DFT results

| formula | symmetry | case | functional | result | expt. |
|---|---|---|---|---|---|
| Sc2HfSiO4(AsO4)2 | Imma | (100) surface | DFT (r2SCAN) | surface energy per unit area 0.85 J/m^2 | - |
| Pb2MgZn7Sn2O8 | P1 | (001) surface | DFT (r2SCAN) | H2O adsorption energy ΔE_ads in the molecular state from r2SCAN -1.03 eV | - |
| tetragonal Y2Sc2SnSiO | No. 129 | - | DFT (r2SCAN) | maximum local moment m_max 0.23 Bohr magnetons; saturation magnetisation μ_0M_s 0.13 T; magnitude of the spin polarization at the Fermi level 28 %; energy of the lowest non-ferromagnetic order relative to the ferromagnetic state 9 meV per magnetic atom | - |
| orthorhombic Cr3Mo2O12 | No. 60 | (100) surface, slab: large | the study of adsorption in HSE06 (starting from r²SCAN's structures) | adsorption energy E_ads of OH calculated with the HSE06 hybrid functional 2.34 eV | - |
| cubic Sc3Al5O12 | No. 230 | - | DFT (r2SCAN) | self-trapping energy EST for electrons 0.35 eV; electron polaron level below the CBM 1.08 eV; Sc-site electron polaron level below the conduction band edge 1.08 eV | - |
| orthorhombic calcium chromite (CaCr2O4) | No. 63 | - | hybrid DFT (HSE06) | formation energy from the elements -2.55 eV per atom | CaCr2O4 (Pnma): formation enthalpy -1830 kJ/mol, or -2.71 eV/atom (298 K, thermochemical tables) |
| orthorhombic InV2O5 | No. 63 | - | DFT (r2SCAN) | formation energy from the elements -2.36 eV per atom | - |
| monoclinic Hf7WGa8Ge8 | No. 6 | - | DFT (r2SCAN) | volume per atom 17.3 Å3/atom | - |